Rh$_7$Ni (space group Immm) by PET-OMat-S (machine-learned potential) → volume 13.7 Å³ per atom
FePdNi$_4$ (space group C2/m) by PET-OMat-S (machine-learned potential) → volume 11.7 Å³ per atom
Hf2NbVN4 (space group Cm) by MACE-MPA-0 (machine-learned potential) → volume 11.0 Å³ per atom
CaMg$_3$Zn (space group P2$_1$/m) by PBEsol → volume 24.0 Å³ per atom
IrSn (space group Cmcm) by BEEF-vdW → volume 20.2 Å³ per atom [experimental value: IrSn (P63/mmc): volume 19.05 Å³/atom (diffraction)]
In$_3$GaAl$_2$P$_6$ (space group C222) by PBEsol → volume 22.7 Å³ per atom
CsMo3S3 (space group P63/m) by PBEsol → volume 23.2 Å³ per atom
ScCuOS (space group P4/nmm) by r2SCAN+D3(BJ)-ATM → volume 13.4 Å³ per atom
IrPd2Te6 (space group P-31m) by PBEsol → volume 23.9 Å³ per atom
Al2SiGeO6 (space group P31m) by LDA → volume 11.1 Å³ per atom
NbCo (space group P6$_3$/mmc) by r2SCAN → volume 13.9 Å³ per atom
Nb$_2$Ir$_3$Co$_3$ (space group Amm2) by PBEsol → volume 13.3 Å³ per atom